Compound, Space group, System, experiment, Method, Result
tetragonal strontium tetrafluoroberyllate, I4₁/a, -, -, r2SCAN0, calculated least direct gap 11.46 eV; density 3.96 g/cm³; energy above competing phases 18 meV/atom
rhombohedral LaFeO3, R-3c, -, LaFeO3 (Pnma): volume = 12.11 Å³/atom (diffraction), r2SCAN, volume 12.1 Å³/atom
Cs3Ca3H2Br7, P4/mmm, -, -, r2SCAN+rVV10, energy of formation -1.88 eV/atom
rhombohedral LaBa₂I₇, R3̄m, -, -, HSE06, calculated least direct gap 3.93 eV
tetragonal InKI₄, I4̄2m, -, -, r2SCAN, volume 49.0 Å³/atom
tetragonal Ti₂CO, P4/mmm, no spin, -, PBE, volume 9.9 Å³/atom
rhombohedral tetraaluminium tricarbide, -, -, "band gap = 2.3 eV (single crystal, optical absorption)", GW (G₀W₀@r2SCAN), calculated band gap 2.40 eV
Rb2HgCl4, Ama2, -, -, r2SCAN+rVV10, net moment 0.00 μB/atom
tetragonal UCuBa₂O₆, I4/m, -, -, r2SCAN, calculated least direct gap 1.33 eV
HoTa3WC5, P63mc, -, -, PBE, bulk modulus 282 GPa
tetragonal Pt₅FeMnZr, I4mm, -, -, r2SCAN, net moment 0.00 μB/atom
monoclinic NaSbTeSe, Cc, -, -, r2SCAN with spin-orbit coupling, Rashba coefficient of the conduction edge in r2SCAN 6.36 eV Å; share of the conduction edge's spins on one axis in r2SCAN 100 %; overall share of the conduction edge's spins on one axis in r2SCAN 98 %; valley splitting of the valence edge in r2SCAN 0.000 meV
TiS, P63/mmc, -, formation enthalpy = -269.8 kJ/mol (thermochemical tables of Kubaschewski et al.), r2SCAN, energy of formation -1.59 eV/atom
MnTiO4, Pmn21, -, -, r2SCAN+U, largest atomic moment 2.58 μB; magnetisation 0.00 T; lead of parallel spins over the best other order -16 meV per magnetic atom
monoclinic WFeCl₆, Cm, -, -, r2SCAN+U+rVV10, largest atomic moment 3.97 μB; magnetisation 0.24 T
RbTlSe2, I4/mcm, -, -, HSE06, calculated band gap 1.90 eV
orthorhombic SrTl₂Te₄, Cccm, -, -, r2SCAN, energy of formation -0.67 eV/atom
AcIBr2, P21/m, -, -, HSE06, calculated band gap 4.35 eV
tetragonal Os₂La₃N₆, I4/mmm, -, -, r2SCAN, bulk modulus 205 GPa
triclinic NaFePO₅H, P1̄, -, -, r2SCAN+U, largest atomic moment 4.04 μB; magnetisation 0.00 T; lead of parallel spins over the best other order -65 meV per magnetic atom
monoclinic mercuric tungstate, C2/c, -, -, r2SCANh, net moment 0.00 μB/atom
tetragonal HgTl₂F₄, I4/mmm, -, -, r2SCAN+rVV10, density 8.31 g/cm³; cohesive energy 3.03 eV/atom
orthorhombic LaBC₅, C222₁, -, -, r2SCAN, net moment 0.00 μB/atom
monoclinic CaBeO₄H₄, Cc, -, -, r2SCAN+rVV10, volume 8.1 Å³/atom